DFT-HSE06 predicts that tetragonal TaAu intermetallic (P4/nmm) has an electronic DOS in a window of about ±0.2 eV centered on the Fermi energy of 0.582 states/eV per atom and a mean Fermi speed of 5.537 10⁵ m/s.
DFT-r2SCAN gives hexagonal Ge2Pt6S (P-62m) an electronic DOS in a window of about ±0.2 eV centered on the Fermi energy of 0.304 states/eV per atom.
optB86b-vdW gives tetragonal WRu2Ni intermetallic (P4/mmm) (-1% uniaxial strain along [001]) an electronic DOS in a window of about ±0.2 eV centered on the Fermi energy of 0.613 states/eV per atom, a mean Fermi speed of 4.516 10⁵ m/s, a strain energy per atom of 1.011 meV per atom and a uniaxial stress σ (positive in tension) of -2.379 GPa.
DFT-HSE06 predicts that tetragonal ScMn2Si2 (scandium manganese silicide) (I4/mmm) has an electronic DOS in a window of about ±0.2 eV centered on the Fermi energy of 0.242 states/eV per atom, an electron spin polarization in an energy window around EF of -23.73 % and a largest local magnetic moment (spin contribution) of 3.885 μ_B.
PBEsol+SOC predicts that cubic CrMn2Ni intermetallic (Fm-3m) (+3.6% biaxial strain in the (001) plane) (remark: doubtful) has an electronic DOS in a window of about ±0.2 eV centered on the Fermi energy of 1.072 states/eV per atom, a largest local magnetic moment (spin contribution) of 2.568 μ_B and a largest single-atom μ_orb (magnitude) of 0.043 μ_B.
optB86b-vdW predicts that orthorhombic AtO2Sb (Cmcm) (-1% biaxial strain in the (001) plane) (remark: doubtful) has an electronic DOS in a window of about ±0.2 eV centered on the Fermi energy of 0.335 states/eV per atom.
vdW-DF3-opt2 gives trigonal BaLaCu2Sb2 (barium lanthanum copper antimonide) (P-3m1) an electronic DOS in a window of about ±0.2 eV centered on the Fermi energy of 0.588 states/eV per atom.
DFT (LDA) predicts that hexagonal ditantalum nitride (P63/mmc) (on the lattice of Re2N) has an electronic DOS in a window of about ±0.2 eV centered on the Fermi energy of 0.427 states/eV per atom.
DFT-r2SCAN gives PtPdIn (C2/m) (+3.6% shear strain between [010] and [001]) an electronic DOS in a window of about ±0.2 eV centered on the Fermi energy of 0.307 states/eV per atom, a strain energy per atom of 4.200 meV per atom and a σ_shear of 2.272 GPa.
r²SCAN+rVV10+SOC gives VAl (P21/m) an electronic DOS in a window of about ±0.2 eV centered on the Fermi energy of 0.605 states/eV per atom and a mean Fermi speed of 2.974 10⁵ m/s.
optB88-vdW gives cubic Ba3MgO (barium magnesium oxide) (Pm-3m) (-1% biaxial strain in the (001) plane) an electronic DOS in a window of about ±0.2 eV centered on the Fermi energy of 0.983 states/eV per atom, a strain energy per atom of 0.665 meV per atom and a mean in-plane stress σ∥ (positive = tensile) of -0.296 GPa.
When unstrained MnGe (B20 cubic, P213) is measured, the ordered moment is 1.83 μB (for Mn, 10 K, neutron powder diffraction). optB88-vdW+SOC gives MnGe (P6/mmm) (on the lattice of MnSn) an electronic DOS in a window of about ±0.2 eV centered on the Fermi energy of 0.560 states/eV per atom, a largest local magnetic moment (spin contribution) of 2.512 μ_B and a largest single-atom μ_orb (magnitude) of 0.030 μ_B.
DFT-HSE06 predicts that In4SSe (C2/m) has an electronic DOS in a window of about ±0.2 eV centered on the Fermi energy of 0.223 states/eV per atom.
optPBE-vdW predicts that NiSi2 (Fm-3m) (+0.75% biaxial strain in the (110) plane) has an electronic DOS in a window of about ±0.2 eV centered on the Fermi energy of 0.309 states/eV per atom, a mean Fermi speed of 7.010 10⁵ m/s, a strain energy per atom of 0.776 meV per atom and a mean in-plane stress σ∥ (positive = tensile) of 1.381 GPa.
DFT-HSE06 predicts that hexagonal cobalt diboride (P63/mmc) has an electronic DOS in a window of about ±0.2 eV centered on the Fermi energy of 0.262 states/eV per atom.
DFT-HSE06 predicts that trigonal Bi2SbY3 (P-3m1) has an electronic DOS in a window of about ±0.2 eV centered on the Fermi energy of 0.099 states/eV per atom, a G_VRH of 36.55 GPa, an E_VRH of 91.09 GPa, a second-order elastic constant C11 of 105.8 GPa, a second-order elastic constant C12 of 30.96 GPa and a second-order elastic constant C13 of 42.76 GPa.
PBEsol+SOC gives Ba2FeInO6 (Fm-3m) (remark: not the ground state) an electronic DOS in a window of about ±0.2 eV centered on the Fermi energy of 0.157 states/eV per atom, a largest local magnetic moment (spin contribution) of 2.330 μ_B and a largest single-atom μ_orb (magnitude) of 0.003 μ_B.
r²SCAN+SOC gives tetragonal EuRhSi (europium rhodium silicide) (P4/nmm) an electronic DOS in a window of about ±0.2 eV centered on the Fermi energy of 0.922 states/eV per atom, a largest local magnetic moment (spin contribution) of 6.521 μ_B and a largest single-atom μ_orb (magnitude) of 0.304 μ_B.
WC predicts that rhombohedral Ti2GaN (titanium gallium nitride) (R-3m) has an electronic DOS in a window of about ±0.2 eV centered on the Fermi energy of 0.433 states/eV per atom and a mean Fermi speed of 3.154 10⁵ m/s.
DFT-PBEsol gives rhombohedral SnTi2Se6 (tin titanium selenide) (R-3) an electronic DOS in a window of about ±0.2 eV centered on the Fermi energy of 0.376 states/eV per atom.
DFT-PBEsol gives cubic Sc6TaVO2 (scandium tantalum vanadium oxide) (Fm-3m) an electronic DOS in a window of about ±0.2 eV centered on the Fermi energy of 0.997 states/eV per atom, an electron spin polarization in an energy window around EF of -38.48 %, a G_VRH of 51.23 GPa, an E_VRH of 132.7 GPa, a second-order elastic constant C11 of 148.1 GPa and a second-order elastic constant C12 of 88.14 GPa.
LAK predicts that rhombohedral As3BGa4Sb2 (R3m) (on the lattice of Al4BAs3Sb2) has an electronic DOS in a window of about ±0.2 eV centered on the Fermi energy of 0.049 states/eV per atom.
r²SCAN+SOC gives tetragonal TaNbSn intermetallic (I4mm) an electronic DOS in a window of about ±0.2 eV centered on the Fermi energy of 0.412 states/eV per atom and a mean Fermi speed of 4.768 10⁵ m/s.
DFT-PBEsol predicts that tetragonal NbCu2 intermetallic (I4/mmm) has an electronic DOS in a window of about ±0.2 eV centered on the Fermi energy of 0.760 states/eV per atom, a G_VRH of 61.80 GPa, an E_VRH of 165.8 GPa, a second-order elastic constant C11 of 235.5 GPa, a second-order elastic constant C12 of 133.1 GPa and a second-order elastic constant C13 of 152.3 GPa.